Computed values

* Mg₃Pd, (112̄0)-oriented film, thickness of about 12 Å, with substitution of the outermost Mg by Li: PBEsol theoretical band gap E_g 0.0 eV
* Ta₂WMoC₄ (space group P3m1, trigonal), (112̄0) surface plane, slab thickness = 5.9 Å: HSE06 theoretical band gap E_g 0.0 eV
* MgCdCoAs₂O₈ (space group P1, triclinic): r²SCAN theoretical band gap E_g 1.4 eV
* Pb4SeTe3 (space group P-1): mBJ theoretical band gap E_g 1.1 eV
* Sn₆SSe₅ (space group C2/m, monoclinic), (010) surface plane, slab thickness = 12.6 Å: HISS theoretical band gap E_g 1.2 eV
* La2ScAg (space group P4mm), (110) surface, 10.0 Å film: HSE06 theoretical band gap E_g 0.0 eV
* Au₂AgZn (space group R3̄m, rhombohedral), (112̄0) surface plane, slab thickness = 13.1 Å: HISS theoretical band gap E_g 0.0 eV
* RbScGeBr6 (space group P312): HSE06 theoretical band gap E_g 3.9 eV
* GeSeTe (space group I2₁2₁2₁, orthorhombic): GW (G0W0 from r2SCAN) theoretical band gap E_g 1.1 eV
* Cr₂As (space group P4/nmm, tetragonal), (100) surface plane, slab thickness = 7.0 Å: r²SCAN (remark: doubtful) theoretical band gap E_g 0.0 eV
* LuScMnFe₃C₄ (space group C2, monoclinic): HSE06 theoretical band gap E_g 0.0 eV
* TiAg₂Cu₃Al₄ (space group Cm, monoclinic), (010) surface plane, slab thickness = 6.2 Å: HSE06 theoretical band gap E_g 0.0 eV
* SrIrNiSb₂ (space group P4/nmm, tetragonal), (100) surface plane, slab thickness = 6.8 Å: PBEsol+DMFT theoretical band gap E_g 0.0 eV
* MgCo₄Sn₆ (space group I4̄2m, tetragonal): N12 theoretical band gap E_g 0.0 eV
* Ta₆Ru₇ (space group R3̄m, rhombohedral), (101̄1) surface plane, slab thickness = 13.1 Å: HSE06 theoretical band gap E_g 0.0 eV
* CdHg₂Zn₂Se₅ (space group R3m, rhombohedral), (112̄0) surface plane, slab thickness = 6.3 Å: r²SCAN theoretical band gap E_g 1.5 eV
* K₂NaSbO₄ (space group I4̄, tetragonal): PBEsol theoretical band gap E_g 2.7 eV
* Fe₂Co (space group I4/mmm, tetragonal): HSE06 theoretical band gap E_g 0.0 eV
* RbO₄I (space group I4₁/a, tetragonal), (001) surface plane, slab thickness = 12.9 Å: BLYP theoretical band gap E_g 2.9 eV
* Nb₃Pd (space group Cmmm, orthorhombic), (010) surface plane, slab thickness = 6.6 Å: HSE06 theoretical band gap E_g 0.0 eV
* CoI₂O₆ (space group P2₁, monoclinic), (001) surface plane, slab thickness = 9.3 Å: HSE06 theoretical band gap E_g 4.4 eV; vs observed: bulk CoI2O6 (P21): band gap 3.7 eV (powder, optical absorption edge)
* ZrNb₃C₂N₂ (space group P4/mmm, tetragonal): PBEsol theoretical band gap E_g 0.0 eV
* Fe₃CoNi (space group P4mm, tetragonal), (110) surface plane, slab thickness = 5.2 Å: HISS theoretical band gap E_g 0.0 eV
* MgFe2 (space group P63/mmc), (10-10) surface, 4.1 Å film: r2SCAN+rVV10 theoretical band gap E_g 0.0 eV